When Ag2CoSb in Fm-3m is calculated with PBE (remark: not the ground state), the heat of formation is 0.46 eV atom⁻¹.

When Sn2V in Fddd (+1.6% uniaxial strain along [010], other dimensions held) is calculated with LDA, the mean density of states in a window of roughly ±0.4 eV centred on E_F is 0.705 states/eV per atom.

When CoNiRu2 in P3m1 is calculated with PET-OMat-S (machine-learned potential), the frequency of the lowest Γ-point optical mode (negative values denote imaginary frequencies) is 121.9 cm-1.

When ordered WS1.25Se0.75 in P3m1 (-1% biaxial strain in the (0001) plane) is calculated with PBE+D3(BJ), the length of lattice vector a is 3.166 Å, the c is 24.83 Å, the ρ_calc is 8.722 g/cm³, the ⟨d_NN⟩ is 2.435 Å, the minimum first-shell distance around Se is 2.522 Å and the longest Se bond length in the first coordination shell is 2.522 Å.

We ran PBE on Co6Ge6Zr in P6/mmm (+6.75% shear strain between [0001] and [1-100]) and found that its ⟨d_NN⟩ is 2.408 Å, its minimum first-shell distance around Co is 2.351 Å and its longest Co bond length in the first coordination shell is 2.693 Å.

We ran PBEsol on BaFe2O6Pb in P4/mmm (-0.8% biaxial strain in the (001) plane) and found that its atomic volume is 11.4 Å³ per atom.

Experimentally, unstrained BaZrO3 (cubic perovskite, Pm-3m) has a band gap of 5.3 eV. We ran GW (G₀W₀@PBEsol) on cubic barium zirconate (-1.5% biaxial strain in the (001) plane) and found that its computed band-gap energy is 4.68 eV.

We ran EAM (force field) on CoNiPt2 in Pmmm (-1.5% biaxial strain in the (100) plane) and found that its atomic volume is 12.6 Å³ per atom.

Experiment gives ZnO (P63mc) a highest zone-centre phonon of 552 cm⁻¹ (the silent B1 mode, at 10 K, by inelastic neutron scattering, on a single crystal). When ZnO (zinc oxide) in F-43m is calculated with SCAN (remark: without LO-TO splitting), the highest-frequency Γ mode without LO–TO splitting is 380 cm-1.

When ordered ZnSe0.5Te0.5 in R3m (-3% biaxial strain in the (0001) plane) is calculated with PBE, the (0001) out-of-plane strain is 1.841 %.

We ran PET-MAD-S 1.6 (machine-learned potential) on AuBiK2 in F-43m and found that its atomic volume is 28.8 Å³ per atom.

We ran GLLB-SC on ordered PbS0.5Te0.5 in Pmm2 (+3% biaxial strain in the (100) plane, other dimensions held) and found that its hole effective mass (harmonic mean over directions) is 0.194 m0.

When S2Se2SiSn in C2 (+3% biaxial strain in the (001) plane) is calculated with PBEsol, the computed minimum direct band gap is 1.683 eV.

When GaScN2 in P3m1 is calculated with PBEsol, the heat of formation is -1.12 eV atom⁻¹.

Experimentally, Ga2Y (P6/mmm) has a volume of 21.05 Å³/atom (diffraction). When Ga2Y in P6/mmm is calculated with PET-MAD-S 1.6 (machine-learned potential), the atomic volume is 20.7 Å³ per atom.

When ordered Ba0.5Sr0.5Al4 in Cmmm is calculated with MACE-MPA-0 (machine-learned potential), the atomic volume is 22.9 Å³ per atom.